According to GGA-PBEsol, Li12Ca2La2Te3 (space group P4/nmm) has a magnetic moment of 0.00 μB per atom.

At the r2SCAN+rVV10 level, Sn3SbAs2 (space group P-3m1) shows a magnetic moment of 0.00 μB per atom.

According to r²SCAN, BaLaSiN3 (space group Cmce) has a computed least direct gap of 1.68 eV.

At the HSE06 with spin-orbit coupling level, Li4Tl(CN2)2(NH2) (space group Cmm2) shows a linear coefficient of the conduction edge's spin splitting in HSE06 of 0.14 eV Å, an overall share of the conduction edge's spins on one axis in HSE06 of 65 %, an excess of the least direct gap over the band gap with spin-orbit coupling in HSE06 of 0.03 eV, an overall share of the valence edge's spins on one axis in HSE06 of 77 %, a valley splitting of the valence edge in HSE06 of 0.000 meV and a share of Rashba's pattern in the conduction edge's spins in HSE06 of 98 %.

According to r²SCAN, Hf2Ru4SnGe (space group R-3m) has a magnetic moment of 0.00 μB per atom.

According to r2SCAN+rVV10, ScHf3S6 (001) (space group C2/m) has a work function of 2.76 eV.

According to HSE, scheelite-type yttrium vanadate has a computed least direct gap of 4.40 eV and a computed band gap with spin-orbit coupling of 4.40 eV. Measurements on YVO4 (I41/amd) find an optical gap of 3.78 eV (at an unstated temperature, by optical absorption, on a single crystal) and an optical gap of 4.0 eV (approximate absorption edge).

According to G0W0 from r2SCAN, with spin-orbit coupling where it matters, at 300 K, ZnNb4S8 (space group F-43m) (start: r²SCAN, carriers: electrons) has a density-of-states mass of the electrons by G0W0 of 2.37 mₑ.

At the r²SCAN level, Sc3ZnO (space group Pm-3m) (spin-orbit: if heavy) shows a logarithmic mean energy of the phonons that couple in r2SCAN, with any correction for spin-orbit coupling of 26.7 meV and a product of λ and the phonons' mean square energy in r2SCAN, with any correction for spin-orbit coupling of 207 meV².

According to HSE, holmium oxide chloride (space group P4/nmm) (temperature: 300) has a lattice thermal conductivity along c at 300 K by the Boltzmann equation in HSE06 of 1.02 W/(m K).

At the r²SCAN level, Be2GeS4 (103) (space group I-4) (remark: may be polar) shows a surface energy of 0.70 J/m².

At the r²SCAN level, monoclinic nickel diphosphide shows a density of 4.55 g/cm³, an energy above competing phases of 20 meV/atom and a cohesive energy of 4.22 eV/atom. Measurements on NiP2 (C2/c) find a density of 4.62 g/cm³.

According to HSE, ZnCoS2 (space group P-4m2) has a computed band gap of 2.93 eV.

According to r2SCAN+D4, GeSiAs (space group R-3m) (temperature: 300) has a lattice thermal conductivity in its best direction at 300 K by the Boltzmann equation in r2SCAN of 55.47 W/(m K), a mean lattice thermal conductivity with one isotope of each element at 300 K by the Boltzmann equation in r2SCAN of 42.31 W/(m K), a share of the heat-carrying phonons' scattering that is by four-phonon collisions at 300 K by the Boltzmann equation in r2SCAN of 9.0 %, a free path beyond which half of the heat is carried at 300 K by the Boltzmann equation in r2SCAN of 188.3 nm, a lattice thermal conductivity along a at 300 K by the Boltzmann equation in r2SCAN of 55.47 W/(m K) and a lattice thermal conductivity along b at 300 K by the Boltzmann equation in r2SCAN of 55.47 W/(m K).

At the HSEsol level, HfGeS4 (space group Pnma) shows a magnetic moment of 0.00 μB per atom.

According to r²SCAN, FeCo4Ga (space group C2/m) has a shear modulus of 86 GPa and a Young's modulus of 222 GPa.

At the r2SCAN+rVV10 level, LaMg2Bi2 (space group P-3m1) shows a plasma frequency along a of 3.89 eV, a plasma frequency along b of 3.89 eV, a plasma frequency along c of 1.14 eV and a highest plasma frequency of any direction of 3.89 eV.

At the rev-vdW-DF2 level, Hg3S2O7 (space group C2/c) (treated as non-magnetic) shows a computed least direct gap of 2.18 eV.

According to r²SCAN, Cs2TlIBr2 (space group P-3m1) has a magnetic moment of 0.00 μB per atom.

According to r2SCAN, for the best-conducting or the mean polarisation, DyMg7 (space group I4/mmm) has an energy of the lowest plasmon for the best-conducting or the mean polarisation of 11.16 eV.

According to r²SCAN, Na8LiSr(CN2)5(N3) (space group P4/mmm) has a magnetic moment of 0.00 μB per atom.

According to r²SCAN, Ca4ZrN3 (space group P21/m) (wavelength: 633, thickness: 10) has a contrast of the reflectance between polarisations at 633 nm of 24 points, a mean absorption of a small sphere in water from 400 to 700 nm of 14.5 μm² per μm³, a mean absorption of a small sphere in water from 700 to 1350 nm of 21.1 μm² per μm³ and a mean ε2 of the transitions between bands from 800 to 2500 nm of 7.5.

At the strained cells' levels (r2SCAN, without spin-orbit coupling) level, Cu2AuVSe4 (space group P-42c) shows a holes' deformation potential of 0.8 eV.

According to r²SCAN, antifluorite Be2Si has a magnetic moment of 0.00 μB per atom.